First-principles data

formula; space group; case; theory; result; expt.
Ru; -; P = 6 GPa; PET-OMAD-S (machine-learned potential); "arithmetic mean of the Voigt and Reuss shear moduli 204.1 GPa; Young's modulus (Voigt–Reuss–Hill average) 512.7 GPa; elastic tensor component C11 622.8 GPa; elastic tensor component C12 189.7 GPa; elastic tensor component C13 212.5 GPa; elastic tensor component C33 681.8 GPa"; "Ru (P63/mmc) at ambient pressure: C12 = 187.2 GPa, C13 = 168 GPa; Ru (hcp, P63/mmc) at ambient pressure: shear modulus = 173 GPa, Young's modulus = 422 GPa, C11 = 563 GPa (300 K); Ru (hexagonal, P63/mmc) at ambient pressure: C33 = 640.5 GPa (single crystal, 293 K, ultrasonic)"
MgCd3Ag4; Im-3m; -; PET-OMAD-S (machine-learned potential); "arithmetic mean of the Voigt and Reuss shear moduli 19.05 GPa; Young's modulus (Voigt–Reuss–Hill average) 53.16 GPa; highest Γ-point phonon frequency of the simulation cell 220.9 1/cm; E_mix (ref. MgAg and CdAg, both Pm-3m) -5.577 meV atom⁻¹; Poisson's ratio ν_H in the Hill approximation 0.395"; -
chalcopyrite As2CdGe; -; -; PET-OMAD-S (machine-learned potential); "arithmetic mean of the Voigt and Reuss shear moduli 26.18 GPa; Young's modulus (Voigt–Reuss–Hill average) 68.37 GPa; elastic tensor component C11 84.09 GPa; elastic tensor component C12 48.32 GPa; elastic tensor component C13 46.72 GPa; elastic tensor component C33 77.09 GPa"; shear modulus = 29.5 GPa, Young's modulus = 74 GPa, C11 = 94.5 GPa (tetragonal, single crystal, 298 K), C12 = 59.6 GPa (chalcopyrite, single crystal, 290 K, ultrasonic wave velocity), C13 = 59.6 GPa (single crystal), C33 = 86.6 GPa (single crystal)
ordered Sc0.75In0.25N; Pm-3m, no. 221; -; DFT-PBEsol; "arithmetic mean of the Voigt and Reuss shear moduli 139.8 GPa; Young's modulus (Voigt–Reuss–Hill average) 341.3 GPa; highest Γ-point phonon frequency of the simulation cell 531.8 1/cm; E_mix (ref. ScN and InN, both Fm-3m) 57.38 meV atom⁻¹; Poisson's ratio ν_H in the Hill approximation 0.221; v_L (polycrystal) 8.436 km/s"; -
rock-salt MgSe; Fm-3m; -; PBEsol+D3(BJ); "arithmetic mean of the Voigt and Reuss shear moduli 50.89 GPa; Young's modulus (Voigt–Reuss–Hill average) 123.5 GPa; elastic tensor component C11 155.4 GPa; elastic tensor component C44 44.25 GPa; isotropic aggregate V_S 3.436 km/s"; -
In2AlP2As; I-4m2; -; PET-OMAD-S (machine-learned potential); "arithmetic mean of the Voigt and Reuss shear moduli 30.61 GPa; Young's modulus (Voigt–Reuss–Hill average) 79.60 GPa; elastic tensor component C11 115.4 GPa; elastic tensor component C12 31.54 GPa; elastic tensor component C13 52.73 GPa; elastic tensor component C33 92.29 GPa"; -
Ag2Ge2Sr; I4/mmm, no. 139; -; PET-OMAD-S (machine-learned potential); "arithmetic mean of the Voigt and Reuss shear moduli 33.04 GPa; Young's modulus (Voigt–Reuss–Hill average) 85.22 GPa; elastic tensor component C11 115.5 GPa; elastic tensor component C12 26.03 GPa; elastic tensor component C13 54.91 GPa; elastic tensor component C33 108.1 GPa"; -
GaLi2Pt; F-43m, no. 216; -; PET-OMAD-S (machine-learned potential); "arithmetic mean of the Voigt and Reuss shear moduli 32.78 GPa; Young's modulus (Voigt–Reuss–Hill average) 87.36 GPa; elastic tensor component C11 104.2 GPa; elastic tensor component C12 78.38 GPa; elastic tensor component C44 60.00 GPa; Poisson's ratio ν_H in the Hill approximation 0.333"; -